Compound; Symmetry; Case; Theory; Result; measured
Au2NiAg; F-43m; on the lattice of Cu2NiAg; GGA-PBEsol; "density of states within about 0.2 eV of the Fermi energy 0.389 states/eV per atom; Fermi velocity averaged over the Fermi surface 7.332 10⁵ m/s; largest atomic spin magnetic moment 0.000 μ_B"; -
cubic VPtSi; F-43m; lattice fixed to that of VRuSi; GGA-PBE; "density of states within about 0.2 eV of the Fermi energy 0.738 states/eV per atom; Fermi velocity averaged over the Fermi surface 1.874 10⁵ m/s; spin polarisation of the electronic states near the Fermi level 90.81 %; largest atomic spin magnetic moment 0.930 μ_B"; -
hexagonal barium cobaltite; -; (0001) plane strained biaxially by -1%; GGA-PBEsol; "density of states within about 0.2 eV of the Fermi energy 0.473 states/eV per atom; spin polarisation of the electronic states near the Fermi level -93.75 %; largest atomic spin magnetic moment 0.788 μ_B; E_strain 2.132 meV atom⁻¹; mean in-plane normal stress in the tension-positive convention -2.392 GPa"; BaCoO3 (P63/mmc): ordered moment 0.53 μB (for Co, by neutron diffraction, on a powder)
rhombohedral ordered Ta0.6Nb0.4C; R-3m; (0001) plane strained biaxially by +1%; GGA-PBEsol; "density of states within about 0.2 eV of the Fermi energy 0.346 states/eV per atom; E_strain 4.257 meV atom⁻¹; mean in-plane normal stress in the tension-positive convention 6.172 GPa"; -
orthorhombic WTi3Si4; Pmm2; +1% biaxial strain in (001), no Poisson relaxation; GGA-PBE; "density of states within about 0.2 eV of the Fermi energy 0.501 states/eV per atom; E_strain 3.186 meV atom⁻¹; mean in-plane normal stress in the tension-positive convention 3.749 GPa"; -
trigonal InAlPSb; P3m1; -; GGA-PBE; density of states within about 0.2 eV of the Fermi energy 0.082 states/eV per atom; -
monoclinic ordered Zr0.4Ti0.6N; C2/m; pressurized to 3 GPa; r²SCAN; density of states within about 0.2 eV of the Fermi energy 0.398 states/eV per atom; -
orthorhombic TaWTi2Si4; Pmm2; +2% biaxial strain in (100), no Poisson relaxation; GGA-PBEsol; "density of states within about 0.2 eV of the Fermi energy 0.499 states/eV per atom; E_strain 14.41 meV atom⁻¹; mean in-plane normal stress in the tension-positive convention 7.626 GPa"; -